With GLLB-SC, we obtain for Mo4SeTe7 in P3m1 an electron effective mass m* of 0.78 m_e.
Calculations on Al2PSb in P-4m2 (+1.2% shear strain between [110] and [001]) with DFT (PBEsol) yield a frequency of the lowest Γ-point optical mode (negative values denote imaginary frequencies) of 90.44 cm⁻¹.
Calculations on MoTaS$_3$Se in P3m1 with PET-OMAD-S (machine-learned potential) (remark: doubtful: it includes the strain energy of another functional's geometry) yield an enthalpy of formation of -1.0 eV per atom.
With GFN1-xTB (tight binding), we obtain for Al$_2$GaAs$_3$ in Imm2 a shear modulus (VRH average) of 28.64 GPa and a Young's modulus E in the Hill approximation of 74.60 GPa.
With DFT (PBEsol), we obtain for InGa2AsSb2 in Cm (+2.4% uniaxial strain along [100]) a lattice parameter a of 14.68 Å, a length of lattice vector b of 4.303 Å, a lattice constant c of 12.13 Å, a density of 5.506 g/cm^3, a mean nearest-neighbour distance of 2.578 Å and a shortest Sb–neighbor distance in the first coordination shell of 2.624 Å.
Calculations on Mg5S4Se in R3m with LAK yield an electron effective mass m* of 0.28 m_e.
With DFT (PBEsol), we obtain for Li2SrNb2O7 in I4/mmm a lattice parameter a of 3.947 Å, a lattice constant c of 17.99 Å, a density of 4.732 g/cm^3, a mean nearest-neighbour distance of 2.026 Å, a shortest Sr–neighbor distance in the first coordination shell of 2.734 Å and a maximum first-shell Sr–neighbour separation r$_{max}$ of 2.791 Å. When it is measured, a = 3.958, c = 18.011 Å (diffraction).
Calculations on SiGeO$_4$ in P2$_1$/c (+2.25% biaxial strain in the (001) plane, other dimensions held) with DFT (PBEsol) yield an electron effective mass m* of 0.32 m_e.
Calculations on AgCuBr2 in R-3m with r2SCAN meta-GGA (remark: doubtful: it includes the strain energy of another functional's geometry) yield an enthalpy of formation of -0.4 eV per atom.
With r2SCAN+D3(BJ), we obtain for wurtzite aluminium phosphide a V/N of 20 Å3/atom.
Calculations on GaScY$_2$N$_4$ in R3m with DFT (PBE) (remark: doubtful: it includes the strain energy of another functional's geometry) yield an enthalpy of formation of -1.2 eV per atom.
Calculations on Zn$_2$Sn$_3$MgO$_6$ in Pm (-1% biaxial strain in the (001) plane) with MACE-MPA-0+D3(BJ) (machine-learned potential) yield a V/N of 15 Å3/atom.